We ran HSE06 on NbRuIrMo (Pmmm, no. 47) and found that its average volume per atom is 15.0 Å³/atom.
When Sn8PbGe (P4/m, no. 83) is calculated with HSEsol, the average volume per atom is 25.9 Å³/atom.
When Rb4Ta3NbO12 (Im-3m) is calculated with LDA, the average volume per atom is 12.9 Å³/atom.
When ZnSb2S (R3m, no. 160) is calculated with HSE06+D3(BJ), the average volume per atom is 26.0 Å³/atom.
When Li2InAlSe2S2 (C2) is calculated with r2SCAN, the average volume per atom is 22.7 Å³/atom.
We ran r2SCAN+SOC on B2 AuMg (Pm-3m, no. 221) (+1.5% isotropic strain within the (001) plane) and found that its average volume per atom is 17.4 Å³/atom. In the lab, unstrained AuMg (Pm-3m) shows a volume of 17.48 Å³/atom (diffraction).
When Zr3Mg (Pmmm, no. 47) is calculated with PBEsol, the average volume per atom is 21.8 Å³/atom.
When BaHfAs2 (R-3m, no. 166) is calculated with PBEsol, the average volume per atom is 25.5 Å³/atom.
When CaMg2PdPt (Cmcm) is calculated with PBEsol, the average volume per atom is 20.3 Å³/atom.
We ran GFN1-xTB (tight binding) on PbTe (P63/mmc) (-2.4% biaxial strain in the (11-20) plane) and found that its average volume per atom is 29.8 Å³/atom. Experiment gives unstrained PbTe (Fm-3m) a volume of 33.61 Å³/atom (298 K, diffraction).
We ran HSE06 on TaCuZn2 (P4mm) and found that its average volume per atom is 14.6 Å³/atom.
We ran r2SCAN on cubic ZrO2 (Fm-3m, no. 225) and found that its average volume per atom is 11.0 Å³/atom. As measured, it has a volume of 11.34 Å³/atom (diffraction).
We ran PET-OMAD-S (machine-learned potential) on In5AlN6 (P3m1, no. 156) and found that its average volume per atom is 14.7 Å³/atom.
We ran vdW-DF3-opt1 on Sr2O5I (C2, no. 5) and found that its average volume per atom is 18.0 Å³/atom.
We ran SG4 on Mg2Zn4S3Te3 (P3m1, no. 156) and found that its average volume per atom is 24.7 Å³/atom.
We ran optPBE-vdW on ordered OsAl0.5In0.5O4 (P-1, no. 2) and found that its average volume per atom is 11.2 Å³/atom.
When InTaO4 (C2/m, no. 12) (ε_[010] = +0.75%, uniaxial) is calculated with HSE06, the average volume per atom is 14.2 Å³/atom. In experiments on unstrained InTaO4 (P2/c), the volume is 11.98 Å³/atom (diffraction).
When Mg2Cd2STe3 (Cm) (-3.6% biaxial strain in the (001) plane) is calculated with PBEsol, the average volume per atom is 30.0 Å³/atom.
We ran r2SCAN on SiGe (P63mc) (+0.5% biaxial strain in the (10-10) plane) and found that its average volume per atom is 21.5 Å³/atom.
When InSbSeTe2 (C2/m, no. 12) (ε_[010] = +3%, uniaxial) is calculated with r2SCAN+D3(BJ), the average volume per atom is 30.7 Å³/atom.
We ran TM on BaMgAl (I4/mmm, no. 139) (ε_[110] = -2%, uniaxial) and found that its average volume per atom is 30.5 Å³/atom.
We ran r2SCAN on AgIn3As2Se2 (P-4m2) and found that its average volume per atom is 28.3 Å³/atom.
We ran MACE-MPA-0 (machine-learned potential) on TaNiSi (F-43m, no. 216) (+2% isotropic strain within the (001) plane) and found that its average volume per atom is 15.2 Å³/atom.
We ran PBEsol on Sc4Co (I4/m, no. 87) (-0.5% isotropic strain within the (100) plane) and found that its average volume per atom is 20.0 Å³/atom.
We ran r2SCAN on AlVO4 (F-43m, no. 216) (at 4.5 GPa) and found that its average volume per atom is 20.2 Å³/atom.
We ran PET-OMat-S (machine-learned potential) on double perovskite Ca3WO6 (+2.4% isotropic strain within the (100) plane) and found that its average volume per atom is 13.8 Å³/atom. When unstrained Ca3WO6 (P21/c) is measured, the volume is 12.91 Å³/atom (diffraction).
We ran optB88-vdW on ordered Sc0.5Al0.5N (R-3m, no. 166) (ε_[11-20] = -2.4%, uniaxial) and found that its average volume per atom is 9.8 Å³/atom.
When Hg4BeSeTe4 (R3m) is calculated with r2SCAN+D3(BJ)-ATM, the average volume per atom is 31.2 Å³/atom.
When ordered In0.25Al0.75As (I-42m, no. 121) is calculated with PBEsol, the average volume per atom is 24.1 Å³/atom.
We ran revTPSS on MgLaPtAu (R3m) and found that its average volume per atom is 21.9 Å³/atom.
We ran PBEsol on ScAl4As5 (I-4, no. 82) and found that its average volume per atom is 23.8 Å³/atom.
When Hf4W (I4/m) is calculated with PBEsol, the average volume per atom is 20.2 Å³/atom.